Compound & Symmetry & Case & observed & Functional & Remark & Result \\
\hline
InAlWS6 & P-31c & - & - & mBEEF & - & volume 20.2 Å³/atom \\
Ba2CaSe2F2 & P-4m2 & - & - & DFT (PBEsol) & without LO-TO splitting & highest Γ-point phonon frequency 310 cm^-1 \\
ordered Cs2Zn0.5Cd0.5SbH & Pm & -0.5% uniaxial strain parallel to [001] & - & HSE06 hybrid DFT & - & cell parameter a 7.908 Å; b 4.684 Å; c lattice constant 10.89 Å; crystal density 4.173 g/cm3; ⟨dNN⟩ 2.597 Å; distance from cadmium to the closest atom in its first coordination shell 1.871 Å \\
Pb3SnS4 & Cmmm & at 6 GPa & - & DFT-LDA & - & calculated band gap 0.00 eV \\
CdHgZnTe3 & P3m1 & - & - & DFT-LDA & without LO-TO splitting & highest Γ-point phonon frequency 204 cm^-1 \\
HfZrPdS6 & P1 & biaxially strained by -1% in the (010) plane & - & WC & doubtful & CBM effective mass 0.54 m₀ \\
RuIn2 & I4/mcm & constrained to the RuSn2 lattice & - & HSE06 hybrid DFT & - & calculated band gap 0.00 eV \\
C10H8I2N2Pt & C2/c & at 6 GPa & - & r²SCAN+D3(BJ) & - & calculated Eg^dir 1.490 eV \\
In2Al4P3Bi3 & P3m1 & - & - & r2SCAN meta-GGA & - & volume 27.7 Å³/atom \\
Ag2HgGeS2Se2 & Fmm2 & - & - & MACE-MPA-0+D3(BJ) (machine-learned potential) & - & lowest zone-center optical phonon frequency (negative if imaginary) 14.52 cm^-1 \\
HfTiPt3Ni3 & Fmmm & at 3 GPa & - & r2SCAN meta-GGA & - & density of electronic states g(E) within roughly 0.4 eV on either side of the Fermi level 0.447 states/eV per atom \\
Hf4FeCu3 & P4/mmm & - & - & PBEsol+SOC & - & density of electronic states g(E) within roughly 0.2 eV on either side of the Fermi level 1.072 states/eV per atom; highest spin magnetic moment among all atomic sites 0.845 Bohr magnetons; highest atom-resolved orbital moment mL in absolute value 0.023 Bohr magnetons \\
B2Al2P3Sb & Cm & - & - & HSE06 hybrid DFT & - & calculated Eg^dir 1.408 eV; Voigt–Reuss–Hill shear modulus 73.07 GPa; aggregate Young's modulus Y (VRH) 178.4 GPa; ν_VRH 0.221; empirical Vickers hardness estimate 11.03 GPa; polycrystalline longitudinal elastic wave velocity vl 7.683 km s⁻¹ \\
Ba2Nb5O9 & P4/mmm & biaxially strained by +3% in the (001) plane & - & rMS-RPBEl & - & density of electronic states g(E) within roughly 0.4 eV on either side of the Fermi level 0.206 states/eV per atom \\
InMnVH6 & P312 & - & - & PBEsol+DMFT & - & largest screened d-shell local moment in the paramagnetic phase 0.998 Bohr magnetons; largest instantaneous d-shell moment m_inst 1.930 Bohr magnetons \\
magnesium metatitanate perovskite & Pnma & - & MgTiO3 (R-3): bulk modulus 161 GPa (single crystal, high-pressure single-crystal X-ray diffraction) & HSE06 hybrid DFT & - & K0 206 GPa \\
Al2SSe2 & I4_1md & at 2 GPa & - & r2SCAN meta-GGA & - & CBM effective mass 0.39 m₀ \\
RbBrF & I4/mmm & - & - & r2SCAN meta-GGA & - & enthalpy of formation -2.02 eV per atom \\
TaMoRh8 & Cmmm & biaxially strained by +2% in the (001) plane & - & PET-OMat-S (machine-learned potential) & - & energy difference ΔE with respect to the unstrained lattice 11.71 meV/atom; mean in-plane stress (negative in compression) 6.143 GPa \\
V2SnS4Se2 & P3m1 & - & - & rev-vdW-DF2 & - & crystal density 4.847 g/cm3; ⟨dNN⟩ 2.545 Å; cell parameter a 3.232 Å; c lattice constant 19.19 Å; mean distance between the tin site and the 6 closest atoms 2.926 Å \\
LiBa2AgP2 & P-6m2 & - & - & DFT (PBEsol) & - & enthalpy of formation -0.85 eV per atom \\
Y4CGe2 & I4/mmm & - & - & SevenNet-l3i5 (machine-learned potential) & - & elastic stiffness coefficient c44 23.61 GPa; ν_VRH 0.281; polycrystalline longitudinal elastic wave velocity vl 4.886 km s⁻¹; polycrystalline transverse sound velocity 2.695 km s⁻¹; elastic Debye temperature θD 310.1 K \\
O & C2/m & at 3 GPa & - & r²SCAN+D3(BJ) & doubtful & directionally averaged hole effective mass (harmonic mean) 2.240 m₀ \\
BeHgZn2Se4 & R3m & +3% uniaxial strain parallel to [0001] & - & r2SCAN meta-GGA & - & mean lateral strain ε_lat -0.834 % \\
Na2MgSnSSe3 & Cm & - & - & DFT (PBEsol) & doubtful & directionally averaged hole effective mass (harmonic mean) 1.075 m₀ \\
CsLi2Cl3 & P-4m2 & - & - & r2SCAN meta-GGA & doubtful: two programs disagree under PBEsol & CBM effective mass 0.70 m₀ \\
CsAlAsH & P3m1 & biaxially strained by +1.6% in the (0001) plane & - & HSE06 hybrid DFT & - & strain component in the direction normal to (0001) -1.159 % \\
C14H4Te12 & P-1 & - & - & r²SCAN+D3(BJ)-ATM & doubtful: it includes the strain energy of another functional's geometry & enthalpy of formation 0.63 eV per atom \\
PtAg7 & Fm-3m & - & - & r2SCAN meta-GGA & - & cell parameter a 8.151 Å; crystal density 11.65 g/cm3; ⟨dNN⟩ 2.882 Å \\
ordered Cd0.25Hg0.75S0.25Te0.75 & Pmm2 & - & - & PET-OMAD-S (machine-learned potential) & - & volume 31.9 Å³/atom \\
Mn5V3 & Cmmm & - & - & r2SCAN meta-GGA & doubtful & crystal density 6.330 g/cm3; ⟨dNN⟩ 2.604 Å; cell parameter a 6.167 Å; b 8.530 Å; c lattice constant 4.264 Å; mean first-shell distance ⟨R⟩ for the Mn site 2.730 Å \\
Ca2Rh & I4/mcm & - & - & optB88-vdW & - & enthalpy of formation -0.48 eV per atom \\